Calculated properties

monoclinic lutetium orthotantalate (space group #13) / HSE06 hybrid DFT / calculated VBM–CBM gap 6.0 eV
monoclinic lead oxymolybdate (space group #12) / r2SCAN+rVV10 / average volume per atom 17 Å³/atom; vs experiment: volume 16.98 Å³/atom (diffraction)
(011)-oriented orthorhombic ErMnAl surface (space group #74) / r2SCAN meta-GGA / surface formation energy 1.5 J/m^2
RhBe (space group Pm-3m), (100) surface / DFT (PBEsol) / surface formation energy 2.6 J/m^2
tetragonal HfIrAl5 (space group #123) / the bands' velocities (r2SCAN, with PBEsol's spin-orbit correction) / bare plasma frequency from the r2SCAN functional, after any correction for spin-orbit effects 5.21 eV
monoclinic SrBi2O4 (space group #12) / r2SCAN+rVV10 / r2SCAN-BTE κl ∥ a at room temperature 0.91 W m⁻¹ K⁻¹ / lattice thermal conductivity along the b axis at room temperature (BTE, r2SCAN) 4.94 W m⁻¹ K⁻¹ / c-axis phonon thermal conductivity κph at room temperature (Boltzmann transport equation, r²SCAN meta-GGA) 1.58 W m⁻¹ K⁻¹ / Λ50 at room temperature (phonon BTE, r2SCAN) 12.6 nm / isotope-pure κph at room temperature, averaged over directions (BTE, r2SCAN) 2.48 W m⁻¹ K⁻¹ / relative weight of four-phonon processes in the scattering of heat-conducting phonons at room temperature (r2SCAN Boltzmann transport) 9.7 %
(110)-oriented orthorhombic Ca3Ni2Sn7 surface (space group #65), NM calculation / r2SCAN+rVV10 / workfunction 4.2 eV
orthorhombic LaRhS3 (space group #62) / DD-RSH-CAM with spin-orbit coupling / offset of the lowest direct gap above the band gap calculated with DD-RSH-CAM 0.00 eV
ZnGaAlO4 (space group Imma) / r2SCAN meta-GGA / rigidity modulus 98 GPa / tensile modulus 253 GPa
(310)-oriented tetragonal Nb2Co surface (space group #140), NM calculation / r2SCAN meta-GGA / surface formation energy 2.8 J/m^2
cuspidine-type La4Ga2O9 / r2SCAN meta-GGA / E_f -3.2 eV atom⁻¹
triclinic Ag5Au4Zn2 (space group #2) / r2SCAN meta-GGA / magnetic moment per atom 0.0 Bohr magnetons per atom